[rSCAN] NbIrGe (space group P-6m2, no. 187): volume = 15.4 Å³/atom; vs experiment: NbIrGe (Pnma): volume = 15.52 Å³/atom (diffraction)
[optB88-vdW] GaAl3AsP3 (space group P3m1): volume = 21.4 Å³/atom
[r2SCAN+D3(BJ)] B2Cl3I3 (space group P-6, no. 174), at 1.5 GPa: volume = 30.1 Å³/atom
[LDA] MgPd2Ga (space group P63/mmc, no. 194): volume = 15.9 Å³/atom
[PET-MAD-S 1.6 (machine-learned potential)] Zr7TiC2N2 (space group Imm2, no. 44): volume = 16.1 Å³/atom
[LDA] MgSc2ZrO6 (space group R3): volume = 11.3 Å³/atom
[WC] Mg2ScPd2 (space group C2/m): volume = 17.3 Å³/atom
[WC] K2Te (space group Fm-3m): volume = 44.6 Å³/atom; vs experiment: volume = 46.50 Å³/atom (diffraction)